First-principles data

monoclinic Cu2PaGe2 (C2/m, no. 12) | r2SCAN | modulus of rigidity (G): 57.9 GPa | Young's modulus: 150 GPa
tetragonal GaCuSiSe4 (I-4, no. 82) | r2SCAN+rVV10 | mean sound velocity (Debye average): 2.74 km s⁻¹ | maximum speed of sound in any direction: 4.62 km s⁻¹ | slowest speed of sound in any crystal direction: 1.98 km s⁻¹ | acoustic impedance Z (polycrystal): 21.8 MRayl | amorphous limit of the lattice thermal conductivity at 300 K from the Cahill model: 0.61 W m-1 K-1
Li6Ge2O7 (C2/c) | HSE06 | computed bandgap energy: 3.83 eV
rhombohedral MgCa4O5 (R-3m, no. 166) | r2SCAN+U | average volume per atom: 12.9 A^3/atom
monoclinic V3Sb2 (C2/m, no. 12), no spin | r2SCAN | calculated density: 7.46 g/cc | crystal binding energy relative to isolated atoms: 4.04 eV per atom | Fermi-level density of states: 0.759 per eV per atom [observed: V3Sb2 (Fe3Sn2 type, R-3m): density = 7.27 g/cm³ (X-ray density, X-ray diffraction)]
K2Cu3InS4 (C222) | PBE | magnetic moment: 0.00 Bohr magnetons per atom
rhombohedral Ta2AgNaO6 (R-3, no. 148) | r2SCAN | bulk elastic modulus: 99 GPa
cubic BaAgCs2Cl6 (Fm-3m, no. 225) | HSE06 | computed E_g^dir: 1.12 eV
Fr2ZrAs2 (Ibam) | r2SCAN+rVV10 | calculated density: 5.58 g/cc | energy above the convex hull of competing phases: -25 meV atom⁻¹
CrB-type NiB | r2SCAN | E_form: -0.24 eV per atom [observed: formation enthalpy = -46 kJ/mol (quoted from thermochemical reference data)]
tetragonal SnTi2 (I4/mmm, no. 139) | PBE | max. atomic moment: 0.46 Bohr magnetons | J_s: 0.00 T | modulus of the electron spin polarization P(E_F): 0.0 % | ferromagnetic stabilization energy relative to the lowest competing magnetic order: -6 meV per magnetic atom
SrPdF4 (I4/mcm) | PBE | average volume per atom: 15.8 A^3/atom